Computed values

## monoclinic C10H12N2 in Cc, #9, P = 0.5 GPa
r²SCAN+D3(BJ) results
lattice parameter a: 4.899 Å
lattice constant b: 16.38 Å
unit cell dimension c: 9.942 Å
ρ: 1.340 g/cm³
nearest-neighbor distance averaged over all atoms: 1.127 Å
shortest bond length from H to its first coordination sphere: 1.034 Å
experiment: C10H12N2 (Cc): a = 5.113, b = 16.402, c = 10.171 Å (single crystal, 100 K, single-crystal X-ray diffraction, on the paper's own axes)

## monoclinic TaWMo2S8 in Cm, #8, under biaxial strain of -3.6% in the (100) plane, other dimensions fixed
rev-vdW-DF2 results
mean density of states in a window of roughly ±0.4 eV centred on E_F: 0.315 states/eV per atom
energy difference ΔE with respect to the unstrained lattice: 43.98 meV atom⁻¹
⟨σ_∥⟩ (tension positive): -11.36 GPa

## triclinic ordered BaSb1.5As0.5P in P1, #1
r²SCAN-L results
theoretical VBM–CBM gap: 0.27 eV

## Co2FeSi in Fm-3m
BEEF-vdW results
mean density of states in a window of roughly ±0.4 eV centred on E_F: 1.084 states/eV per atom
spin polarisation in the vicinity of the Fermi level: -65.49 %
maximum local spin moment: 2.818 Bohr magnetons
experiment: ordered moment 2.6 μB (L2_1 full Heusler, for Fe, 300 K, XMCD at L2)

## Ba3AsClBr2 in P4/mmm
LDA results
bulk modulus B_0: 35 GPa

## orthorhombic Rb2ZnPo2 in Ibam, #72
PET-MAD-S 1.6 (machine-learned potential) results
bulk modulus B_0: 17 GPa

## trigonal Ba3Mg2Cu2Bi4 in P-3m1, #164, -1% (0001) biaxial strain
SevenNet-l3i5+D3(BJ) (machine-learned potential) results
average volume per atom: 31.3 A^3/atom

## orthorhombic ordered Ta1.5Nb1.5W2Mo2 in Amm2, #38, Amm2-type order, 67% pairs of dissimilar atoms
PET-OMat-S (machine-learned potential) results
remark: without LO-TO splitting
highest Γ-point phonon frequency: 249 cm⁻¹